{"compound": "monoclinic In6Te5S", "space_group": "Cm", "method": "PET-OMAD-S+D3(BJ) (machine-learned potential)", "volume [Å³/atom]": 32}
{"compound": "trigonal Ga2AlPAs2", "space_group": "P3m1", "system": "at 4 GPa", "method": "ωB97X", "volume [Å³/atom]": 21}
{"compound": "rhombohedral Cd5SeTe4", "space_group": "R3m", "system": "(0001)-plane biaxial strain: -1%", "method": "PET-OMat-S (machine-learned potential)", "volume [Å³/atom]": 35}
{"compound": "tetragonal AgCo2BO4", "space_group": "I-42m", "method": "PET-OMat-S (machine-learned potential)", "remark": "not the ground state", "volume [Å³/atom]": 11}
{"compound": "laurite (RuS2)", "system": "at 6 GPa", "experiment": "RuS2 (Pa-3) at ambient pressure: volume = 14.72 Å³/atom (diffraction)", "method": "DFT (LDA)", "volume [Å³/atom]": 14}
{"compound": "rhombohedral titanium chloride (TiCl2)", "space_group": "R3m", "method": "r²SCAN+D3(BJ)", "volume [Å³/atom]": 19}
{"compound": "hexagonal Nb-Au compound NbAu3", "space_group": "P6_3/mmc", "method": "DFT-r2SCAN", "volume [Å³/atom]": 18}
{"compound": "trigonal Lu2O2Te", "space_group": "P-3m1", "system": "(10-10)-plane biaxial strain: -0.5%", "method": "DFT-PBEsol", "volume [Å³/atom]": 17}